formula	space group	case	theory	remark	volume [Å³ per atom]	measured
RuPu	Pm-3m, No. 221	-	GGA-PBEsol	doubtful	18.3	volume = 19.03 Å³/atom (diffraction)
C8H6BrN3O2	P-1, No. 2	at 2 GPa	rVV10	-	9.7	C8H6BrN3O2 (P-1) at ambient pressure: volume = 11.27 Å³/atom (298 K, diffraction)